DFT-LDA predicts that MoNb3 [Fm-3m] has a N(E) within ~0.4 eV of E_F of 1.114 states/eV per atom.
HISS predicts that Al11RuY [P-1] has a N(E) within ~0.4 eV of E_F of 0.329 states/eV per atom.
hybrid DFT (HSE06) gives CsTeSe3 [P21/c] a theoretical min. direct gap of 1.815 eV.
rSCAN gives the Cs2Sb2Al2O7(10-11) surface [P-3m1] (film thickness 8.7 Å) a valence band maximum below the vacuum level of 4.58 eV.
DFT (PBEsol) gives a neutral indium antisite on the gallium site in GaIn2AsSb2 [P-4m2] (simulation box of 24 atoms) a theoretical HOMO-LUMO gap of 0.000 eV.
r2SCAN+D3(BJ) gives VTiHfSe6 [Cm] an average volume per atom of 22.5 Å3/atom.
PET-OMat-S (machine-learned potential) gives silver incorporated on the gallium sublattice in L12 GaFe3 (1 out of 8) a ΔE_sub of 1.75 eV.
DFT (PBEsol) predicts that AlNi2Pt6 [C2/m] has a net magnetic moment μ of 0.10 Bohr magnetons per atom.
DFT-LDA predicts that a thin film exposing the (001) face of Co3Fe4 (~10 Å thick ({100} of the parent cubic lattice), outermost Fe replaced by Ru) has a net magnetic moment μ of 1.72 Bohr magnetons per atom.
DFT-LDA predicts that a neutral Na vacancy (site 1 of 2) in Na2ZnO2 [P21/c] (40-atom cell) (remark: doubtful: the moment doesn't fit the electron count, so bands are partly filled on this k-mesh) has a total spin moment per cell of 0.759 μ_B and a maximum spin magnetic moment on a single atom of 0.152 μ_B.
When Ag2ZnSiO4 (Pc) is measured, the volume is 12.98 Å³/atom (diffraction). hybrid DFT (HSE06) gives Ag2ZnSiO4 [Pc] an average volume per atom of 13.2 Å3/atom.
DFT (r2SCAN) predicts that the neutral phosphorus vacancy (site 3 of 3) in In6P3AsSb2 [Pm] (simulation box of 24 atoms) has a mean outward relaxation of the nearest neighbours around the defect of -0.119 Å and a maximum host-atom displacement of 0.697 Å.
mTASK gives MgCd2Hg2Se5 [I-4m2] a directionally averaged hole effective mass (harmonic mean) of 0.357 m_0.
TM gives silicon incorporated on the aluminum sublattice in AlNbZrC [P-3m1] (1 out of 8) (remark: doubtful: it includes the strain energy of another functional's geometry) a ΔE_sub of -0.49 eV.
hybrid DFT (HSE06) predicts that bromine incorporated on the sulfur sublattice (site 4 of 8) in ordered W0.2Mo0.8S1.6Se0.4 [Cm] (1 out of 24) has a theoretical largest eigenvalue gap in the neighborhood of the Fermi level of 0.600 eV, a theoretical HOMO-LUMO gap of 0.600 eV, a total spin moment per cell of 1 μ_B and a maximum spin magnetic moment on a single atom of 0.495 μ_B.
DFT (PBEsol) predicts that a thin film exposing the (100) face of Au3Pd8 (~8 Å thick ({510} of the parent cubic lattice), outermost Pd replaced by Ag) has a N(E) within ~0.2 eV of E_F of 1.341 states/eV per atom.